Simulation summary

Q: What does DFT (PBEsol) give for Sr2GeO4 in I4/mmm (biaxial ε_∥ = +2%, (001) plane)?
A: The volume is 13.3 Å³ per atom.

Q: What does DFT (r2SCAN) give for LiNbSO6 in R3 (remark: doubtful: two programs disagree under PBEsol)?
A: The calculated band-gap energy is 2.70 eV.

Q: What does DFT (PBEsol) give for Rb3TaSeTe3 in R3m?
A: The ΔE_f is -0.81 eV atom⁻¹.

Q: What does hybrid DFT (HSE06) give for Sc2Ir3Zn in P-3m1?
A: The ΔE_f is -0.93 eV atom⁻¹.

Q: What does optB88-vdW give for Y2H2SeS3 in Pm (+1.5% [010] uniaxial strain, lateral dimensions fixed)?
A: The calculated band-gap energy is 1.90 eV.

Task: estimate the TASK result for Ca2AuP in R3m.
Answer: hole effective mass (harmonic mean over directions) 1.169 m₀

Q: What does MACE-MPA-0 (machine-learned potential) give for Ga3NPSb in P3m1 (remark: without LO-TO splitting)?
A: The top zone-centre optical mode is 464 cm-1.

Q: What does DFT-LDA give for γ-Ge3N4?
A: The average high-frequency dielectric constant is 6.880, the static refractive index n(0) averaged over directions is 2.623 and the linear birefringence (e-ray index minus o-ray index) is 0.000.
Measurements on it find a refractive index of 2.4 (Brillouin scattering combined with laser ultrasonics).

Q: What does vdW-DF2 give for LiLaYC3O9F in P3m1 (remark: doubtful: the cell and its end members may not have kept one structure)?
A: The mixing energy relative to LiLa2C3O9F and LiY2C3O9F in the P-6m2 structure is 3.885 meV per atom.

Task: estimate the SOGGA result for AlB2-type ZrB2 in P6/mmm.
Answer: wavenumber of the lowest-lying optical phonon at the Brillouin zone centre (negative if imaginary) 469.3 cm-1

Task: estimate the DFT (r2SCAN) result for GeTaSi2C3Sn in Cm.
Answer: mean Ta-site bond distance (CN = 4) 2.280 Å

Q: What does WC give for CdPbN2 in I-42d?
A: The polycrystalline shear modulus in the Voigt-Reuss-Hill approximation is 34.88 GPa, the Young's modulus (Voigt–Reuss–Hill average) is 94.32 GPa, the single-crystal elastic constant C11 is 128.9 GPa, the single-crystal elastic constant C12 is 93.84 GPa, the single-crystal elastic constant C13 is 95.30 GPa and the single-crystal elastic constant C33 is 130.0 GPa.

Task: estimate the vdW-DF-cx result for SrAg5 in F-43m.
Answer: electronic density of states near the Fermi level (within about 0.2 eV) 0.494 states/eV per atom

Q: What does DFT (r2SCAN) give for Hf4N in Cmmm (with the lattice vectors of Ti4N)?
A: The wavenumber of the lowest-lying optical phonon at the Brillouin zone centre (negative if imaginary) is -33.77 cm-1.

Q: What does DFT (r2SCAN) give for CsRbAuF6 in Cm?
A: The volume is 18.0 Å³ per atom.

Q: What does DFT-LDA give for Li2Ba2ZrS5 in C2/m (biaxial ε_∥ = -0.5%, (001) plane)?
A: The calculated band-gap energy is 0.88 eV.